With r2SCAN+SOC, we obtain for a substitutional Sn impurity at the Nb site in ZrNbMoIr (F-43m) (25% Sn) a N(E) within ~0.4 eV of EF of 0.406 states/eV per atom.
With HISS, we obtain for a neutral Sn vacancy in MgCu2SnTe4 (P-42m) (32-atom cell) a N(E) within ~0.4 eV of EF of 0.340 states/eV per atom.
With BEEF-vdW, we obtain for a substitutional Sn impurity at the Co site in FeCo2Ga (Fm-3m) (1 in 16) a N(E) within ~0.4 eV of EF of 0.551 states/eV per atom, a spin polarization near the Fermi level of -29.90 %, a total spin moment per cell of 40.82 μB and a highest spin moment of any atom of 2.821 μB.
With HSE06, we obtain for MgCd3Hf4Pt6 (Pm) a N(E) within ~0.4 eV of EF of 0.304 states/eV per atom and a mixing enthalpy with respect to R3m Mg2Hf2Pt3 and R3m Cd2Hf2Pt3 of 7.230 meV atom⁻¹.
Measurements on La2NiO4 (Cmce) find an ordered moment of 1.7 μB (for Ni, roughly, by neutron diffraction). Calculations on low-temperature orthorhombic La2NiO4 with PBEsol yield a N(E) within ~0.4 eV of EF of 0.272 states/eV per atom, a spin polarization near the Fermi level of -43.64 % and a highest spin moment of any atom of 0.418 μB.
With HSEsol, we obtain for Ta2Al (I41/amd) (remark: doubtful: the average over energy may be far from the value at the Fermi level itself, and can even change the other way) a N(E) within ~0.4 eV of EF of 0.361 states/eV per atom.
With PBEsol, we obtain for a neutral native Zn interstitial in LaAg4Zn8 (C2/m) (26-atom cell) a N(E) within ~0.4 eV of EF of 0.364 states/eV per atom.
With r2SCAN+SOC, we obtain for a neutral In-on-Sc antisite in Sc2In3 (P4/m) (30-atom cell) a N(E) within ~0.4 eV of EF of 0.619 states/eV per atom.
With optB88-vdW, we obtain for a substitutional Mg impurity at the W site in epsilon-W2C (1 in 18) a N(E) within ~0.4 eV of EF of 0.488 states/eV per atom.
With HSE06, we obtain for Zn substituting for In (10-fold site) in Ag4In5 (C2/m) (1 in 15) a N(E) within ~0.4 eV of EF of 0.263 states/eV per atom.
With HSE06, we obtain for Fe substituting for Zr in 1T-ZrTe2 (P-3m1) (1 in 9) a N(E) within ~0.4 eV of EF of 0.198 states/eV per atom, a spin polarization near the Fermi level of 17.15 %, a total spin moment per cell of 4.811 μB and a highest spin moment of any atom of 3.818 μB.
With rev-vdW-DF2, we obtain for Fe substituting for Co (4-fold site) in MgCo6AsP3 (P-6m2) (1 in 18) a N(E) within ~0.4 eV of EF of 0.651 states/eV per atom, a spin polarization near the Fermi level of -0.31 %, a total spin moment per cell of 0.215 μB and a highest spin moment of any atom of 0.043 μB.